Calculated properties

Within HISS, tetragonal Sc2Au2CuAg (I4/mmm, #139) is found to have an atomic volume of 17.7 A^3/atom.

monoclinic SrZn2InSi (C2, #5) was studied in MACE-MPA-0 (machine-learned potential), where its atomic volume equals 21.9 A^3/atom.

rhombohedral LaAuO2 (R-3m, #166) was studied in PBEsol, where its atomic volume equals 18.9 A^3/atom.

Within r2SCAN, L12 CrNi3 (uniaxial strain ∥ [001]: -2%) is found to have an atomic volume of 10.9 A^3/atom.

Within MACE-MPA-0 (machine-learned potential), monoclinic Cu2SnSTeSe (P21, #4) is found to have an atomic volume of 24.4 A^3/atom.

Within r2SCAN, monoclinic Sc6Sn2SiTe3 (C2/m, #12) (under 0.5 GPa) is found to have an atomic volume of 24.7 A^3/atom.

triclinic As4S3O (P1, #1) was studied in LDA, where its atomic volume equals 19.9 A^3/atom.

trigonal ZrSn2S5Se (P3m1, #156) ((0001) biaxial strain, ε = -1.6%) was studied in HSE06+D3(BJ), where its atomic volume equals 21.6 A^3/atom.

Within PBEsol, tetragonal Zr2Ti (I4/mmm, #139) is found to have an atomic volume of 20.2 A^3/atom.

Within BEEF-vdW, orthorhombic Ta5Ru (Cmmm, #65) is found to have an atomic volume of 17.5 A^3/atom.

Within MACE-MPA-0 (machine-learned potential), rhombohedral RbSnP (R3m, #160) is found to have an atomic volume of 31.0 A^3/atom.

Within AM05, orthorhombic CuGaSTe (I212121, #24) is found to have an atomic volume of 22.5 A^3/atom.

Within r2SCAN, stannite Cu2CdGeS4 is found to have an atomic volume of 19.8 A^3/atom. Experiment gives Cu2CdGeS4 (Pmn21) a volume of 19.85 Å³/atom (diffraction).

Within WC, tetragonal In2CS (I-42d, #122) is found to have an atomic volume of 20.3 A^3/atom.

Within PET-MAD-S 1.6 (machine-learned potential), monoclinic Be2Zn2TeSe3 (Pm, #6) ((100) biaxial strain, ε = -2%) is found to have an atomic volume of 20.6 A^3/atom.

orthorhombic LaAuTe2 (Pnnm, #58) was studied in HSE06, where its atomic volume equals 35.0 A^3/atom.

Within PET-OMat-S (machine-learned potential), AgPd3AuSn (P1) is found to have an atomic volume of 17.0 A^3/atom.

tetragonal TiSiC2 (P-4m2, #115) (uniaxial strain ∥ [001]: -1%) was studied in MACE-MPA-0 (machine-learned potential), where its atomic volume equals 11.8 A^3/atom.

tetragonal Al2PtPd (P4/mmm, #123) was studied in TM, where its atomic volume equals 14.2 A^3/atom.

cubic Li3TaSe4 (P-43m, #215) was studied in PET-OMat-S (machine-learned potential), where its atomic volume equals 31.4 A^3/atom.

Within r2SCAN+D3(BJ)-ATM, orthorhombic Ta3MoSiP3 (Amm2, #38) is found to have an atomic volume of 15.5 A^3/atom.

trigonal HfZrInN (P-3m1, #164) was studied in PBEsol, where its atomic volume equals 16.7 A^3/atom.

Within MACE-MPA-0 (machine-learned potential), monoclinic Ca2MgN2 (C2/m, #12) ((001) biaxial strain, ε = +1%) is found to have an atomic volume of 17.7 A^3/atom.

tetragonal FeCuN (P4/nmm, #129) was studied in PBEsol, where its atomic volume equals 9.6 A^3/atom.

Within r2SCAN+D3(BJ), rhombohedral ZrTe2 (R-3m, #166) is found to have an atomic volume of 32.0 A^3/atom.

Within r2SCAN, orthorhombic In2Te (Cmcm, #63) ((100) biaxial strain, ε = -1%) is found to have an atomic volume of 30.3 A^3/atom.

Within r2SCAN, CsBrCl2 (R-3m) is found to have an atomic volume of 33.6 A^3/atom.

Ti5VAl2C4 (P3m1) was studied in r2SCAN+SOC, where its atomic volume equals 12.3 A^3/atom.

Within r2SCAN+rVV10, monoclinic CaPb2Br5Cl (Cm, #8) is found to have an atomic volume of 32.3 A^3/atom.

Within LDA, Ca3Ag2Al (P4/mmm) is found to have an atomic volume of 23.2 A^3/atom.

Within SevenNet-l3i5 (machine-learned potential), rhombohedral Ca4N2ClI (R-3m, #166) is found to have an atomic volume of 21.3 A^3/atom.

Within LDA, rhombohedral CdAlPSe (R3m, #160) is found to have an atomic volume of 23.0 A^3/atom.